First-principles data

Ni2In3 (P-3m1) / GGA-PBEsol / logarithmic average phonon frequency ω_log 14.3 meV / λ⟨ω²⟩ 44 meV²
LaYCF (P-3m1) / phonons alone in r2SCAN, at 300 K / electron mean free path at room temperature 2.8 nm
IrMgGe (Pnma, no. 62), element: Ge / r2SCAN, harmonic / single-axis r.m.s. atomic displacement √⟨u²⟩ of Ge at T = 298 K (r2SCAN meta-GGA) 0.079 Å
SrPb2Sn (P3m1) / r²SCAN / spectral width of the hyperbolic region 0.00 eV / C*_ab 1 / color coordinate L* 90 / color coordinate a* 1 / yellowness (b*) 1 / lowest principal plasma energy 2.64 eV
CdCN2 (R-3m, no. 166), gap: HSE06, wavelength: 589, thickness: 500 / r2SCAN with independent particles and HSE06's gap, where absorption reaches 1 per μm (remark: by direct transitions alone, 1.14 eV above the indirect gap) / photon energy at which the absorption coefficient reaches 1 μm⁻¹ 4.77 eV
YTe2 (P4/nmm) / r²SCAN / spectral width of the hyperbolic region 1.21 eV / C*_ab 15 / color coordinate L* 59 / color coordinate a* 6 / yellowness (b*) -14 / lowest principal plasma energy 0.24 eV
PbLiSeBr (P4/nmm, no. 129) / optB86b-vdW / mass per unit volume 5.36 g/cm3 / energy above the convex hull of competing phases 92 meV atom⁻¹
TlSbS2 (P2_1/m, no. 11) / HSE / computed electronic band gap 1.43 eV; vs lab value: TlSbS2 (P-1): band gap 1.42 eV (thermal gap, conductivity vs temperature)
Li2GeWN4 (Pmn2_1, no. 31), temperature: 300 / Boltzmann equation in PET-MAD, on a structure that the potential relaxed and DFT didn't / average lattice thermal conductivity at room temperature from the Boltzmann transport equation with a machine-learned potential 24.71 W m-1 K-1 / BTE-calculated κ_latt in the direction of easiest heat flow at room temperature (ML interatomic potential) 42.68 W m-1 K-1 / LTC in the most thermally resistive direction at room temperature from the phonon Boltzmann equation with MLIP force constants 10.4 W m-1 K-1 / lattice thermal conductivity anisotropy ratio κ_max/κ_min at room temperature (BTE, machine-learned potential) 4.10 / average isotopically pure lattice thermal conductivity at room temperature (BTE, machine-learning potential) 26.33 W m-1 K-1 / phonon ⟨Γ/ω⟩ at room temperature (MLIP, BTE) 0.7 %
Ta3Rh3ZnSb2 (Imm2), temperature: 300 / self-consistent phonons (a learned potential corrected by r2SCAN, on DFT's structure as the potential relaxed it when warm) / minimum static SCPH frequency in the supercell at room temperature with a machine-learned potential corrected to r2SCAN 29 1/cm / static frequency of the softest cell-doubling mode at room temperature (SCPH, r2SCAN-corrected potential) 58 1/cm / lowest static optical phonon frequency at Γ (SCPH, r²SCAN-corrected potential, 300 K) 108 1/cm / anharmonicity measure σ at room temperature from SCPH with an r2SCAN-corrected potential 0.14 / SCPH volume V at room temperature with an interatomic potential corrected to the r2SCAN level 18.91 Å3/atom / vibrational free energy at room temperature from SCPH with an r2SCAN-corrected potential -21.5 meV atom⁻¹
Hf2TiIn4 (P4/mbm) / r²SCAN / mass per unit volume 8.94 g/cm3 / energy above the convex hull of competing phases 137 meV atom⁻¹ / cohesive energy of the solid 3.98 eV per atom / density of states at the Fermi level 0.72 per eV per atom
TlLi2CsCl4 (P-4m2, no. 115) / r2SCAN+rVV10 / volume 25.4 Å3/atom
Al2TaO8P (P222_1, no. 17) / r2SCAN+rVV10 / total magnetic moment per atom 0.00 Bohr magnetons per atom
SiHBr (Pnma, no. 62) / HSE / computed electronic band gap 3.14 eV
Cu3KS2 (C2/m, no. 12) / r²SCAN / volume 17.8 Å3/atom; vs lab value: volume 18.23 Å³/atom (diffraction)
CdLaCsTe3 (Cmcm, no. 63) / HSE / computed electronic band gap 2.41 eV